{"compound": "FeP2", "space_group": "Pnnm", "system": "on the lattice of FeAs2", "method": "DFT-PBE", "remark": "doubtful", "hole effective mass (harmonic mean over directions) [m0]": 1.613}
{"compound": "MoS2", "system": "freestanding sheet, +1% uniaxial strain along the shortest lattice vector", "method": "non-SCC DFTB+LJ (tight binding)", "m_e* [m0]": 0.59}
{"compound": "ordered Hf0.75Zr0.25O2", "space_group": "P-42m", "system": "(001) in-plane biaxial strain of -2.25%", "method": "PET-OMAD-S (machine-learned potential)", "strain-induced change in total energy [meV per atom]": 20.32, "mean in-plane stress σ_∥ (positive = tensile) [GPa]": -13.82}
{"compound": "Sr2Br3I", "space_group": "P-6m2", "system": "+0.75% biaxial strain in the (10-10) plane", "method": "DFT (LDA)", "atomic volume [Å³ per atom]": 45.7}
{"compound": "CuNiCo2", "space_group": "Imm2", "system": "[100]–[010] shear strain: +1.2%", "method": "DFT-PBEsol", "magnetization M [μB per atom]": 0.96}
{"compound": "Al2Zn2Li", "space_group": "P4/nmm", "method": "DFT-PBEsol", "unit-cell parameter a [angstrom]": 3.786, "length of lattice vector c [angstrom]": 12.09, "volumetric mass density [g/cc]": 3.672, "average distance from each atom to its closest neighbor [angstrom]": 2.590}
{"compound": "NiSrOTe", "space_group": "Cmcm", "method": "DFT-PBEsol", "unit-cell parameter a [angstrom]": 4.447, "b-axis lattice constant [angstrom]": 19.22, "length of lattice vector c [angstrom]": 3.861, "volumetric mass density [g/cc]": 5.835, "average distance from each atom to its closest neighbor [angstrom]": 2.223}
{"compound": "SnGe5N8", "space_group": "R-3m", "system": "-2.4% biaxial strain in the (11-20) plane, other dimensions held", "method": "DFT-PBEsol", "strain-induced change in total energy [meV per atom]": 22.84, "mean in-plane stress σ_∥ (positive = tensile) [GPa]": -14.94}
{"compound": "MgZnSi2O6", "space_group": "Cm", "method": "rigid-ion Morse (force field)", "remark": "without LO-TO splitting", "highest optical phonon frequency at Γ [cm⁻¹]": 926}
{"compound": "Zn5CdS6", "space_group": "P3m1", "system": "external pressure of 1.5 GPa", "method": "PBEsol+U", "m_e* [m0]": 0.18}
{"compound": "WRu3O8", "space_group": "C2/m", "system": "-1.5% biaxial strain in the (010) plane", "method": "DFT-PBEsol", "atomic volume [Å³ per atom]": 10.5}
{"compound": "Sn3Ge3P5N3", "space_group": "P-6", "method": "vdW-DF", "remark": "doubtful: it includes the strain energy of another functional's geometry", "formation enthalpy [eV per atom]": 0.48}
{"compound": "RuNi2AgAl4", "space_group": "R-3m", "system": "+2.4% biaxial strain in the (0001) plane", "method": "PET-OMat-S (machine-learned potential)", "atomic volume [Å³ per atom]": 13.9}
{"compound": "MoSSe", "space_group": "P63mc", "method": "DFT-HSE06", "calculated band gap [eV]": 1.19, "observed": "MoSSe (P3m1): optical gap 1.78 eV (film, 1 layer, 0 K, photoluminescence of the neutral exciton)"}
{"compound": "anti-NiAs-type NbN", "system": "uniaxial strain ε = +1.6% along [1-100]", "method": "DFT-r2SCAN", "average transverse strain [%]": -0.511}
{"compound": "WSeTe", "system": "freestanding sheet", "method": "HSE06@PBE", "calculated minimum vertical band gap [eV]": 1.812}
{"compound": "Sn4Pt", "space_group": "Ccce", "method": "AM05", "density of states within about 0.2 eV of the Fermi energy [states/eV per atom]": 0.308}
{"compound": "Hf2ZrMoN4", "space_group": "P3m1", "method": "PET-OMAD-S (machine-learned potential)", "formation enthalpy [eV per atom]": -1.28}
{"compound": "Cr2SbFeO6", "space_group": "R3", "method": "PBE+U", "formation enthalpy [eV per atom]": -1.94}
{"compound": "TiTaAlC", "space_group": "P-3m1", "system": "-3% biaxial strain in the (0001) plane", "method": "DFT-r2SCAN", "density of states within about 0.2 eV of the Fermi energy [states/eV per atom]": 0.267}
{"compound": "C", "space_group": "Fd-3m", "system": "-1% uniaxial strain along [110]", "method": "GW (G₀W₀@PBE)", "calculated band gap [eV]": 5.32, "observed": "unstrained C (diamond, Fd-3m): band gap 5.5 eV (bulk)"}
{"compound": "Ga3AsSb2", "space_group": "P3m1", "method": "RPBE", "density of states within about 0.2 eV of the Fermi energy [states/eV per atom]": 0.027}
{"compound": "AlB2N3", "space_group": "P63mc", "system": "+0.5% biaxial strain in the (0001) plane", "method": "DFT (LDA)", "remark": "without LO-TO splitting", "highest optical phonon frequency at Γ [cm⁻¹]": 1251}
{"compound": "ordered TaW0.5Mo0.5Se4", "space_group": "P3m1", "method": "PBE+D3(BJ)", "atomic volume [Å³ per atom]": 20.5}